DFT results

revPBE gives a slab model of the (111) surface of Ag (thickness of about 12 Å, with substitution of the outermost Ag by Au) a work function of 4.8 eV.
r2SCAN gives the Sn5Ba (11-20) surface [P6/mmm] (d_slab = 10.7 Å) a work function of 3.9 eV.
PW91 gives the NiPdGe2 (100) surface [Pmn21] (d_slab = 3.6 Å) a work function of 4.8 eV.
r2SCAN predicts that the ordered Hf0.5Zr0.5N (100) surface [Pmmn] (d_slab = 4.7 Å) has a work function of 3.8 eV.
PBE gives the (11-20) surface of CoPd [R-3m] (8.0 Å film) a work function of 4.6 eV.
HSE03 gives the NbTiO4 (100) surface [I-4m2] (d_slab = 3.9 Å) (remark: doubtful: this k-mesh is coarse for a metal) a work function of 3.9 eV.
PBE+rVV10L predicts that a slab model of the (100) surface of TaAsP (~12 Å thick, indexed on the ordered crystal's axes) has a work function of 4.7 eV.
PBE gives the Cu3Au (11-20) surface [R-3m] (d_slab = 4.0 Å) (remark: doubtful: the k-mesh, or the interpolation on it, may be too coarse) a work function of 4.3 eV.
RPBE gives the hexagonal SnTi3 (0001) surface (d_slab = 7.0 Å) a work function of 3.7 eV.
PBE gives a (001) film of Fe3Ni2 (about 13 Å thick ({100} on the underlying tetragonal axes)) a work function of 4.5 eV.
PBE gives the (100) surface of orthorhombic NiGe [Pnma] (5.4 Å film) a work function of 4.5 eV.
LDA predicts that the (11-20) surface of TaPbSe2 [P-6m2] (6.8 Å film) has a work function of 4.5 eV.
PBEsol gives the Heusler SnCo2V (110) surface (d_slab = 6.3 Å) a work function of 4.5 eV.
LDA gives the Ga2Li3 (0001) surface [R-3m] (d_slab = 13.8 Å) a work function of 4.3 eV.
PBEsol gives the (111) surface of AuCu3-type YSn3 [Pm-3m] (8.0 Å film) a work function of 4.1 eV.
PBEsol+D3(BJ) predicts that a free-standing 2D crystal of In2Te3 [R-3m] (2 ML) has a work function of 5.2 eV.
PBE gives the Ti2BC (100) surface [P21/m] (d_slab = 4.4 Å) a work function of 3.2 eV.
PBE predicts that the NiPtV (010) surface [Imm2] (d_slab = 9.1 Å) has a work function of 4.6 eV.
PBE gives the ordered Zr0.5Ti0.5Si2 (010) surface [Amm2] (d_slab = 3.6 Å) a work function of 4.5 eV.
PBE gives the MoW2Si6 (001) surface [C222] (d_slab = 13.2 Å) a work function of 4.2 eV.
HSE06 gives a slab model of the (11-20) surface of Bi (thickness of about 12 Å, with substitution of the outermost Bi by Sb) (remark: doubtful: the step to a band edge, which was taken from another method's bands, may not hold here) a work function of 4.7 eV.
r2SCAN gives the (100) surface of CaNiZnP2 [I-4m2] (3.9 Å film) a work function of 4.4 eV.
PBE gives the NiAs-type ZrTe (11-20) surface (d_slab = 3.7 Å) a work function of 3.8 eV.
vdW-DF-C09 predicts that the Ga2Hf (001) surface [I41/amd] (d_slab = 18.9 Å) has a work function of 3.9 eV.
PBE predicts that the (10-11) surface of TiCo6Ge6 [P6/mmm] (7.6 Å film) has a work function of 4.8 eV.
rVV10 predicts that a sheet of WTe2 [Pmn21] (2 layers) has a work function of 4.5 eV. Experiment gives WTe2 (Pmn21) a work function of 4.9 eV ((001) face, laser ARPES).
PBE gives the L21 SnMgNi2 (110) surface (d_slab = 6.5 Å) a work function of 4.3 eV.
rVV10 predicts that the CsCl-type RhMg (110) surface [Pm-3m] (d_slab = 11.0 Å) has a work function of 4.5 eV.
PBE gives the NbTi2CN2 (001) surface [Immm] (d_slab = 9.1 Å) a work function of 3.0 eV.
MS2 gives a gallium-on-tin substitution (GaSn) in a sheet of SnZrS4 (with 25% gallium) a work function of 7.0 eV.
PBEsol predicts that the (001) surface of MnP-type MoAs [Pnma] (6.4 Å film) has a work function of 4.7 eV.
PBEsol predicts that the (0001) surface of rhombohedral Sb [R-3m] (14.7 Å film) (remark: doubtful: the k-mesh, or the interpolation on it, may be too coarse) has a work function of 4.3 eV. Measurements on Sb (R-3m) find a work function of 4.55 eV (polycrystal, preferred literature value).